Within SevenNet-l3i5 (machine-learned potential), GaY3N4 in P-43m is found to have a Hill shear modulus of 34.52 GPa, an E_VRH of 94.45 GPa, an elastic stiffness coefficient c11 of 147.2 GPa, an elastic stiffness coefficient c12 of 105.2 GPa, an elastic stiffness coefficient c44 of 48.18 GPa and a Hill-averaged Poisson ratio of 0.368.
A sheet of SnSe2 was studied in WC, where its ionization potential (IP) equals 6.1 eV.
Within WC, SiGe in P-3m1 is found to have an electron band mass of 0.21 mₑ.
Pb₂AlNbO₆ in P4/mmm, #123 was studied in MACE-MPA-0 (machine-learned potential), where its elastic stiffness coefficient c44 equals 98.32 GPa, its Hill-averaged Poisson ratio equals 0.268, its aggregate compressional wave velocity VP equals 5.935 km/s, its shear sound speed (polycrystalline) equals 3.341 km/s and its Debye temperature ΘD from the average sound velocity equals 473.1 K.
NaMgBO₃ in C2/c, #15 (uniaxial strain ε = +1% along [100]) was studied in GLLB-SC, where its electron band mass equals 0.52 mₑ.
MnFeNi2 in Pmmm (+2% biaxial strain in the (001) plane) was studied in PET-OMat-S (machine-learned potential) (remark: doubtful: it relaxed to a cell whose proportions differ from the given one's by over 8%), where its strain energy per atom equals 7.774 meV/atom and its average in-plane stress (tensile positive) equals 5.272 GPa.
Within HSE, Ba₂TiRuO₆ in Fm3̄m, #225 is found to have a largest local spin magnetic moment μ_spin of 1.197 Bohr magnetons.
Al₄PAs₂Sb in Amm2, #38 was studied in GGA-PBEsol, where its electron band mass equals 0.14 mₑ.
rutile manganous fluoride was studied in GGA-PBE, where its electron band mass equals 0.53 mₑ.
L10 NiFe in P4/mmm, #123 (uniaxial strain ε = +3% along [001]) was studied in MACE-MPA-0 (machine-learned potential) (remark: without LO-TO splitting), where its highest Γ-point phonon frequency equals 245 1/cm.
2H delafossite copper aluminum dioxide was studied in rigid-ion Morse (force field), where its total energy with respect to the R3m structure equals 51.71 meV/atom.
Within GGA-PBEsol, Ba₂PbSnO₆ in P4/mmm, #123 is found to have an atomic volume of 15 Å3/atom.
In the lab, Rb2PtC2 (P-3m1) shows a volume of 26.08 Å³/atom (diffraction). Within GGA-PBE, Rb2PtC2 in P-3m1 is found to have an atomic volume of 27 Å3/atom.
Experiment gives AlAs (F-43m) a formation enthalpy of -29 kcal/mol. Within SCAN, aluminium arsenide in Pa3̄, #205 is found to have a ΔHf of -0.4 eV atom⁻¹.
Ti₂MnIr in P4/mmm, #123 (lattice fixed to that of Ti₂MnCo) was studied in GGA-PBEsol, where its nearest-neighbor distance averaged over all atoms equals 2.510 Å and its Ir-site bond length averaged over the 8 nearest neighbours equals 2.595 Å.
Within GGA-PBE, YSc4N5 in Immm (+3% biaxial strain in the (001) plane) is found to have a lattice parameter a of 3.340 Å, a lattice parameter b of 4.750 Å, a cell parameter along the c axis of 16.05 Å, a ρ_calc of 4.417 g/cm³, a nearest-neighbor distance averaged over all atoms of 2.288 Å and a shortest bond length from N to its first coordination sphere of 2.263 Å.